trigonal Mg2CaF6 (No. 162) was studied in HSE06, where its enthalpy of formation equals -3.8 eV/atom. Within r2SCAN, HfO2: monoclinic HfO2 with 1 O and 2 Ta added, and 2 Hf removed, in charge state +1, structure 596c63 is found to have a relative energy (starting structure = 0) of -2.47 eV. Within r2SCAN+rVV10, tetragonal SnF4 (No. 141) is found to have a computed smallest direct band-gap energy E_g,dir of 4.40 eV. tetragonal NiCaGe3 (No. 107) was studied in r2SCAN+rVV10, where its enthalpy of formation equals -0.5 eV/atom. Within r2SCAN, tetragonal Ni2LuB2C (No. 139) is found to have a magnetic moment of 0.0 μ_B/atom. Within our DFT code (LDA), +0%-strained GaN heterostructure with four AlN and then two GaN monolayers, a top layer of NbN and indium in plane 2 of the channel (remark: planes in order from the GaN) is found to have a sheet density of 6.58 10¹²/cm², a mean energy barrier height of 1.57 eV, a minimum rumpling of a nitride plane of 0.55 Å, a depth of the two-dimensional electron system (2DES) of 3.56 Å and a subband spacing of 0.808 eV. cubic PtAc2 (No. 227) was studied in r2SCAN, where its enthalpy of formation equals -0.9 eV/atom. hexagonal CsBr2F (No. 187) was studied in an optimally tuned hybrid (PBE-based), where its optimally tuned short-range exact-exchange fraction equals 45.4 % and its Wannier spread Ω of the orbital used for tuning equals 1.72 Å². Within r2SCAN+rVV10, cubic Au2MgSc (No. 225) is found to have an average volume per atom of 18 A^3/atom. the (10-12) NiAs-type TiSe surface was studied in PBE, where its workfunction equals 3.8 eV. monoclinic Pb7Tl3Pd6Cs2 (No. 6) was studied in r2SCAN+rVV10, where its enthalpy of formation equals -0.2 eV/atom. Within r2SCAN with spin-orbit coupling, tetragonal LaTlOF2 (No. 129) is found to have a r2SCAN spin splitting at the valence band maximum of 0.000 meV, a r2SCAN Rashba coefficient α_R at the valence band maximum of 0.00 eV Å, a CB-edge spin splitting Δ_c from r2SCAN of 0.000 meV, an α_R (CBM, r2SCAN) of 0.00 eV Å and a valence-band-edge valley splitting calculated with r²SCAN of 0.000 meV. Within RPBE, the (001) surface of Fe3Pd2CuSb3 (Cmme) is found to have a DFT (RPBE) adsorption energy for H* of 0.60 eV, a CO adsorption energy using the revised PBE functional of Hammer, Hansen and Nørskov of -0.50 eV and a RPBE-calculated ΔE_ads(H) − ΔE_ads(CO) of 1.10 eV. Within r2SCAN+rVV10, tetragonal BiNiLa (No. 129) is found to have an enthalpy of formation of -0.7 eV/atom. monoclinic InTeO3Cl (No. 14) was studied in HSE06+D3, where its enthalpy of formation equals -1.3 eV/atom. Within r2SCAN, RuB (P-6m2) is found to have a magnetic moment of 0.0 μ_B/atom. Fe2TlP2 (I4/mmm) was studied in r2SCAN, where its magnetic moment equals 0.0 μ_B/atom. the (101) orthorhombic NiO2 surface (No. 58) (NM calculation) was studied in r2SCAN, where its E_surf equals 1.7 J/m2. the (001) tetragonal Rh2B surface (No. 140) was studied in PBE (remark: perhaps lowered by a distortion), where its E_surf equals 1.8 J/m2. Within PBE, cubic In7Pt3 (No. 229) is found to have an average volume per atom of 22 A^3/atom. Experimentally, it has a volume of 20.95 Å³/atom (293 K, diffraction). beryllium-doped GaP containing 20 mol% AlP, with a dopant concentration of 10^17.85 cm⁻³, after growth in 10^−1 bar of hydrogen at 850 °C and anion share 0.45 followed by annealing at 550 °C was studied in VASP (PBEsol), where its log₁₀ of the valence-band hole concentration in cm⁻³ equals 17.77, its acceptor depth equals 0.0476 eV and its solute supersaturation Δμ equals -0.944 eV. hexagonal GaCu3 (No. 194) was studied in r2SCAN, where its mass per unit volume equals 8.94 g/cm^3, its energy relative to competing phases equals -5 meV atom⁻¹, its cohesion energy equals 3.73 eV/atom and its density of states at the Fermi energy equals 0.30 per eV per atom. GaAlO3 (R3c) was studied in r2SCAN, where its hydrogenic donor ionization energy E_D equals 43.57 meV, its donor Bohr radius equals 13.7 Å and its total (electronic + ionic) dielectric constant ε_0 for screening of a point charge equals 11.9. Within VASP (PBEsol with hybrid band edges), 4H-SiC, doped with 10^20.5 cm⁻³ Al and 10^17.2 cm⁻³ Sn, grown at 1950 °C with anion share 0.4 and 10^−1 bar of hydrogen (remark: hydrogen from H2 or its compound with the anion, whichever gives it the lower chemical potential) is found to have a log₁₀ of the valence-band hole concentration in cm⁻³ of 17.44 and a solute supersaturation Δμ of 0.427 eV. Interstitial H in Li2PdH6 (Fm-3m) was studied in r2SCAN+rVV10, against HSE06's band edges, where its interstitial hydrogen donor depth E_C − E_D equals 0.41 eV, its acceptor energy level E_A measured from the top of the valence band equals 2.55 eV and its depth of the defect's deepest level from the nearer band edge equals 0.41 eV. Within drift-diffusion with the PBEsol/HSE06 barrier, the HfN gate on 2.4 nm HfO2 with a 0.5 nm SiO2 interfacial layer and 2 N in the oxygen plane is found to have a gate-source threshold voltage of -0.0816 V and a channel charge per unit area of 13.4 10¹²/cm². Within r2SCAN, tetragonal SnMgLaF (No. 129) is found to have an enthalpy of formation of -1.9 eV/atom. triclinic ordered ReTe0.5Se1.5 (No. 2) was studied in r2SCAN+rVV10, where its enthalpy of formation equals -0.4 eV/atom. Within RPBE, the (001) tetragonal Ga2Ru2EuB surface (No. 123) is found to have a RPBE energy barrier for N2 dissociation from the molecularly adsorbed state of 2.03 eV, an E_a(N2(g) dissociative adsorption, RPBE) of 1.81 eV, a DFT-RPBE energy of side-by-side N2 dissociation products of 0.18 eV, an E_TS for N2 dissociation in RPBE of 1.81 eV and a RPBE E_ads(N2, molecular) of -0.22 eV. Within r2SCAN, the (100) surface of Zr2Ga3 (Fdd2) is found to have a workfunction of 3.9 eV. Within r2SCAN+rVV10, TlSe-type In0.5Ga0.5Te is found to have an enthalpy of formation of -0.3 eV/atom. orthorhombic Ga2PdEr (No. 63) was studied in r2SCAN, where its mass per unit volume equals 9.56 g/cm^3, its energy relative to competing phases equals -35 meV atom⁻¹ and its density of states at the Fermi energy equals 0.38 per eV per atom.